DFT results

tricalcium tungstate in P2_1/c, #14 by PBEsol => V/N 13 Å³/atom; vs lab value: volume = 12.91 Å³/atom (diffraction)
HfOSe in P4/nmm, #129 by PBEsol => V/N 14 Å³/atom
Pt-Li-Ag compound Pt5LiAg2 in I4/mmm, #139, -3% biaxial strain in the (001) plane by r²SCAN => V/N 15 Å³/atom
C26H26S2 in P-1, at 1 GPa by r2SCAN+D3(BJ) => V/N 8 Å³/atom; vs lab value: C26H26S2 (P-1) at ambient pressure: volume = 9.44 Å³/atom (120 K, diffraction)
Nb2CoCu in I4/mmm, +3% uniaxial strain along [110] by r²SCAN => V/N 15 Å³/atom
C2N2O6S2 in C2/c, #15 by PET-OMat-S+D3(BJ) (machine-learned potential) => V/N 13 Å³/atom
V-W-Fe compound V6WFe in Amm2, #38 by r²SCAN => V/N 13 Å³/atom
B3Sb2As in P3m1, #156 by LDA => V/N 16 Å³/atom